Simulation summary

Task: estimate the the Hubbard-I limit (on PBEsol, with multiplets scaled to measurement) result for EuSbO4 (No. 14).
Answer: charge-transfer energy from the filled bands to the 4f shell 3.26 eV and valence of the lanthanide in the Hubbard-I limit 3

Task: estimate the the Hubbard-I limit (on PBEsol, with multiplets scaled to measurement) result for Eu2HfO4Cl2 (No. 139).
Answer: charge-transfer energy from the filled bands to the 4f shell 3.0 eV and valence of the lanthanide in the Hubbard-I limit 3

Q: What does the Hubbard-I limit (on PBEsol, with multiplets scaled to measurement) give for EuHfO2(PO4) (No. 42)?
A: The charge-transfer energy from the filled bands to the 4f shell is 3.1 eV and the valence of the lanthanide in the Hubbard-I limit is 3.

Q: What does the Hubbard-I limit (on PBEsol, with multiplets scaled to measurement) give for EuBiO4 (No. 70)?
A: The charge-transfer energy from the filled bands to the 4f shell is 3.4 eV and the valence of the lanthanide in the Hubbard-I limit is 3.

Q: What does the Hubbard-I limit (on PBEsol, with multiplets scaled to measurement) give for YbBi2O4I (P4/mmm)?
A: The charge-transfer energy from the filled bands to the 4f shell is 3.5 eV and the valence of the lanthanide in the Hubbard-I limit is 3.

Q: What does the Hubbard-I limit (on PBEsol, with multiplets scaled to measurement) give for YbBr3 (No. 148)?
A: The charge-transfer energy from the filled bands to the 4f shell is 2.2 eV and the valence of the lanthanide in the Hubbard-I limit is 3.

Q: What does the Hubbard-I limit (on PBEsol, with multiplets scaled to measurement) give for Ba2EuSbO6 (Fm-3m)?
A: The charge-transfer energy from the filled bands to the 4f shell is 3.37 eV and the valence of the lanthanide in the Hubbard-I limit is 3.

Q: What does the Hubbard-I limit (on PBEsol, with multiplets scaled to measurement) give for Yb3O4Br (No. 63)?
A: The charge-transfer energy from the filled bands to the 4f shell is 4.2 eV and the valence of the lanthanide in the Hubbard-I limit is 3.